Calculated properties

rock-salt rubidium chloride in Fm3̄m, cubic, P = 4.5 GPa; DFT-r2SCAN; length of lattice vector a 6.243 Å; crystal density 3.301 g/cc; mean nearest-neighbor separation 3.121 Å; shortest Cl–neighbor distance in the first coordination shell 3.121 Å; longest Cl–X distance (X = first-shell neighbor) 3.121 Å; dilatation ΔV/V -15.79 % [lab value: RbCl (Fm-3m) at ambient pressure: a = 6.6 Å; RbCl (rock-salt, Fm-3m) at ambient pressure: density = 2.803 g/cm³]
zinc-blende CdS in F-43m; DFT-PBEsol; length of lattice vector a 5.835 Å; crystal density 4.832 g/cc; mean nearest-neighbor separation 2.526 Å; shortest S–neighbor distance in the first coordination shell 2.526 Å; longest S–X distance (X = first-shell neighbor) 2.526 Å [lab value: a = 5.82 Å (zincblende, synthetic), density = 4.82 g/cm³ (cubic)]
HfZrSi2O8 in I-4; DFT-PBEsol; length of lattice vector a 4.728 Å; c lattice constant 10.44 Å; crystal density 6.463 g/cc; mean nearest-neighbor separation 1.738 Å; shortest Si–neighbor distance in the first coordination shell 1.658 Å; longest Si–X distance (X = first-shell neighbor) 1.659 Å
rhombohedral ordered Zr₀.₅Ti₀.₅O₂ in R3̄m, rhombohedral, P = 6 GPa; DFT-PBEsol; length of lattice vector a 3.488 Å; c lattice constant 16.67 Å; crystal density 5.761 g/cc; mean nearest-neighbor separation 2.071 Å; shortest Zr–neighbor distance in the first coordination shell 2.151 Å; longest Zr–X distance (X = first-shell neighbor) 2.171 Å [lab value: Zr0.5Ti0.5O2 (orthorhombic, Pbcn) at ambient pressure: density = 5.15 g/cm³ (theoretical density from unit cell)]
rhombohedral LiSr₃IrO₆ in R3̄c, rhombohedral, +0.5% isotropic strain within the (0001) plane; DFT-PBEsol; length of lattice vector a 9.634 Å; c lattice constant 11.05 Å; crystal density 6.257 g/cc; mean nearest-neighbor separation 2.138 Å; shortest Li–neighbor distance in the first coordination shell 2.246 Å; longest Li–X distance (X = first-shell neighbor) 2.246 Å
monoclinic AuAlSb₄O₁₂ in P2/m, monoclinic, +1.6% isotropic strain within the (010) plane; DFT-PBE; length of lattice vector a 4.645 Å; b lattice parameter 9.209 Å; c lattice constant 5.331 Å; crystal density 6.575 g/cc; mean nearest-neighbor separation 2.034 Å; shortest O–neighbor distance in the first coordination shell 1.971 Å
orthorhombic TiNbRu₂ in Pmma, orthorhombic, +2% isotropic strain within the (001) plane; DFT-PBE; length of lattice vector a 4.511 Å; b lattice parameter 3.141 Å; c lattice constant 8.793 Å; crystal density 9.140 g/cc; mean nearest-neighbor separation 2.657 Å; shortest Ru–neighbor distance in the first coordination shell 2.620 Å
rhombohedral LaScB₂S₆ in R3̄, rhombohedral; DFT-r2SCAN; length of lattice vector a 6.145 Å; c lattice constant 20.22 Å; crystal density 2.997 g/cc; mean nearest-neighbor separation 2.002 Å
HfSeTe, two-dimensional crystal; DFT-PBEsol; length of lattice vector a 3.794 Å; mean nearest-neighbor separation 2.719 Å; thickness t measured between outermost atomic centres 3.339 Å
hexagonal Ni₉Zn₃B₂C₃ in P6̄2m, hexagonal; DFT-PBE; length of lattice vector a 8.246 Å; c lattice constant 2.774 Å
cubic RuCoNiAl in F4̄3m, cubic; DFT-PBE; length of lattice vector a 5.819 Å; crystal density 8.283 g/cc; mean nearest-neighbor separation 2.520 Å
B-tantalum(V) oxide in C2/c, monoclinic, +0.75% isotropic strain within the (010) plane; DFT-r2SCAN; length of lattice vector a 12.95 Å; b lattice parameter 4.842 Å; c lattice constant 5.579 Å; crystal density 8.639 g/cc; mean nearest-neighbor separation 1.898 Å; shortest O–neighbor distance in the first coordination shell 1.845 Å [lab value: Ta2O5 (C2/c): a = 12.785, b = 4.854, c = 5.528 Å (X-ray powder diffraction, on the paper's own axes); unstrained Ta2O5 (phase not stated): density = 8.2 g/cm³ (printed as specific gravity)]
rhombohedral SnSi₆C₇ in R3m, rhombohedral, +2% isotropic strain within the (112̄0) plane; DFT-PBE; length of lattice vector a 3.208 Å; c lattice constant 55.71 Å; crystal density 3.774 g/cc; mean nearest-neighbor separation 1.934 Å; shortest Sn–neighbor distance in the first coordination shell 2.076 Å; longest Sn–X distance (X = first-shell neighbor) 2.265 Å
rhombohedral ordered Ga₀.₅Al₀.₅P in R3m, rhombohedral; DFT-PBE; length of lattice vector a 3.894 Å; c lattice constant 19.07 Å; crystal density 3.156 g/cc; mean nearest-neighbor separation 2.383 Å
rhombohedral LaYCr₂O₆ in R3, rhombohedral, +1% uniaxial deformation along [0001]; DFT-PBE; length of lattice vector a 5.506 Å; c lattice constant 13.24 Å; crystal density 6.133 g/cc; mean nearest-neighbor separation 2.048 Å; shortest Cr–neighbor distance in the first coordination shell 1.975 Å; longest Cr–X distance (X = first-shell neighbor) 2.002 Å
Na2La2Ti3O10 in I4/mmm, at 8 GPa; DFT-PBEsol; length of lattice vector a 3.777 Å; c lattice constant 27.72 Å; crystal density 5.268 g/cc; mean nearest-neighbor separation 1.968 Å; shortest O–neighbor distance in the first coordination shell 1.723 Å; longest O–X distance (X = first-shell neighbor) 1.934 Å [lab value: Na2La2Ti3O10 (I4/mmm) at ambient pressure: a = 3.836, c = 28.538 Å (powder XRD)]